DFT results

Calculations on monoclinic Cd4MgO5 (space group Cm, No. 8) with AM05 yield a V/N of 16 Å^3/atom.
With SevenNet-l3i5 (machine-learned potential), we obtain for orthorhombic In2Ga2Sr (space group Imm2, No. 44) (-1.6% biaxial strain in the (010) plane) a strain-induced change in total energy of 1.405 meV atom⁻¹ and a mean in-plane stress σ_∥ (positive = tensile) of -0.557 GPa.
With HSE06, we obtain for tetragonal ZnAu2GeS4 (space group I-42m, No. 121) a calculated E_gap of 0.7 eV.
Calculations on Ca2SeTe (space group R3m) with LDA yield a calculated E_gap of 2.7 eV.
Calculations on rhombohedral InScN2 (space group R-3m, No. 166) with HSE06 yield a calculated E_gap of 3.1 eV.
With MACE-MPA-0 (machine-learned potential), we obtain for rhombohedral AlSc3O6 (space group R-3, No. 148) a lowest zone-center optical phonon frequency (negative if imaginary) of 151.6 cm^-1.
Calculations on trigonal SiGe (space group P-3m1, No. 164) with MS2 yield a V/N of 21 Å^3/atom.
With rigid-ion Morse (force field), we obtain for Mg3Zn2O5 (space group C2/m) (+1.6% biaxial strain in the (001) plane, other dimensions held) a strain-induced change in total energy of 5.924 meV atom⁻¹ and a mean in-plane stress σ_∥ (positive = tensile) of 6.073 GPa.
With HSE06@PBE, we obtain for monoclinic silica (space group Cc, No. 9) (-1.5% uniaxial strain along [100]) a calculated E_gap of 7.4 eV. When unstrained SiO2 (quartz, P3121) is measured, the band gap is 9.0 eV (approximate).
Calculations on trigonal SnGeSi2O8 (space group P3, No. 143) (+2.4% biaxial strain in the (0001) plane) with r2SCAN yield a hole effective mass (harmonic mean over directions) of 2.588 m₀, a strain-induced change in total energy of 2.911 meV atom⁻¹ and a mean in-plane stress σ_∥ (positive = tensile) of 1.311 GPa.
Calculations on tetragonal Tl3CdNa4 (space group P-4m2, No. 115) (-1% biaxial strain in the (100) plane) with PBE yield a DOS near E_F (about ±0.2 eV) of 0.278 states/eV per atom, a strain-induced change in total energy of 0.744 meV atom⁻¹ and a mean in-plane stress σ_∥ (positive = tensile) of -0.435 GPa.
With MEAM (force field), we obtain for trigonal Al3Pt2 (space group P-3m1, No. 164) (-0.8% biaxial strain in the (0001) plane) a V/N of 16 Å^3/atom.
With PBEsol, we obtain for CsGeBrCl2 (space group P4/mmm) a Debye temperature Θ_D from the average sound velocity of 213.3 K.
With rev-vdW-DF2, we obtain for trigonal Mo4S5Se3 (space group P3m1, No. 156) a V/N of 19 Å^3/atom.
With Stillinger-Weber (force field), we obtain for trigonal HgCdSTe (space group P3m1, No. 156) (+1.6% biaxial strain in the (0001) plane) a V/N of 30 Å^3/atom.
Calculations on monoclinic MoZrN2 (space group C2/m, No. 12) (+0.8% biaxial strain in the (001) plane) with PBEsol (remark: doubtful: the average over energy may be far from the value at the Fermi level itself, and can even change the other way) yield a DOS near E_F (about ±0.4 eV) of 0.393 states/eV per atom.
With PBEsol, we obtain for rock-salt HfC (space group Fm-3m) (-0.5% biaxial strain in the (110) plane) a DOS near E_F (about ±0.2 eV) of 0.144 states/eV per atom, a strain-induced change in total energy of 1.074 meV atom⁻¹ and a mean in-plane stress σ_∥ (positive = tensile) of -2.842 GPa.
Calculations on trigonal AlInN2 (space group P3m1, No. 156) (on the lattice of GaAlN2) with optB86b-vdW yield a calculated min. direct gap of 1.509 eV. When Al0.5In0.5N (alloy, wurtzite, P63mc) is measured, the optical gap is 2.56 eV (film, sputtered on sapphire, degenerate n-type 10^20-10^21 cm-3, Burstein-Moss shifted).
Calculations on Cd2SeTe (space group R3m) (+3% biaxial strain in the (0001) plane) with r2SCAN+D4 yield a strain-induced change in total energy of 13.26 meV atom⁻¹ and a mean in-plane stress σ_∥ (positive = tensile) of 2.215 GPa.
With BLYP, we obtain for alpha-gallium (-3% biaxial strain in the (001) plane) a V/N of 22 Å^3/atom. As measured, unstrained Ga (Cmce) has a volume of 19.59 Å³/atom (diffraction).
With PBE, we obtain for trigonal Hg5CdS3Te3 (space group P3m1, No. 156) (remark: doubtful: it includes the strain energy of another functional's geometry) a formation energy of -0.2 eV atom⁻¹.
Calculations on hexagonal MoWS2Te2 (space group P-6m2, No. 187) (at 4 GPa) with PBE+D3(BJ) (remark: without LO-TO splitting) yield a highest Γ-point phonon frequency of 414 cm^-1.
With PBE, we obtain for monoclinic GeSi2O6 (space group C2, No. 5) (+3% biaxial strain in the (001) plane) a strain-induced change in total energy of 4.854 meV atom⁻¹ and a mean in-plane stress σ_∥ (positive = tensile) of 2.073 GPa.
With PBEsol, we obtain for cubic AlPdLi2 (space group F-43m, No. 216) (on the lattice of Li2AgAl) a lowest zone-center optical phonon frequency (negative if imaginary) of 161.7 cm^-1.
Calculations on AgGaSSe (space group Cm) (on the lattice of InGaSSe) with LDA yield a DOS near E_F (about ±0.2 eV) of 0.574 states/eV per atom and an average electron speed at the Fermi level of 3.609 10⁵ m/s.
With PBE, we obtain for Hf3Zr2C5 (space group R-3m) (-1% uniaxial strain along [0001]) a DOS near E_F (about ±0.2 eV) of 0.140 states/eV per atom, a strain-induced change in total energy of 1.671 meV atom⁻¹ and a uniaxial stress (+ tensile, − compressive) of -4.199 GPa.
With PBE, we obtain for hexagonal HfSiC2 (space group P63mc, No. 186) (-1.6% biaxial strain in the (0001) plane) (remark: doubtful) an effective mass of electrons of 0.29 m₀.
With PBE, we obtain for rhombohedral ZnCdTe2 (space group R3m, No. 160) an effective mass of electrons of 0.06 m₀.
Calculations on cubic Mg3PCl3 (space group Pm-3m, No. 221) with PBEsol yield a VRH Poisson's ratio of 0.229, a speed of sound (longitudinal, polycrystalline) of 6.538 km/s, a transverse wave speed c_T in a polycrystalline solid of 3.877 km/s and a Debye temperature Θ_D from the average sound velocity of 471.4 K.
With r2SCAN, we obtain for monoclinic Ti3SrBa2O9 (space group Cm, No. 8) (+0.5% biaxial strain in the (001) plane) a V/N of 13 Å^3/atom.
Calculations on tetragonal Hf4Co4Ge7 (space group I4/mmm, No. 139) with PBE yield an a-axis length of 13.20 Å and a c-axis length of 5.211 Å.
With PET-OMAD-S+D3(BJ) (machine-learned potential), we obtain for trigonal In4Se3S (space group P3m1, No. 156) (remark: without LO-TO splitting) a highest Γ-point phonon frequency of 268 cm^-1.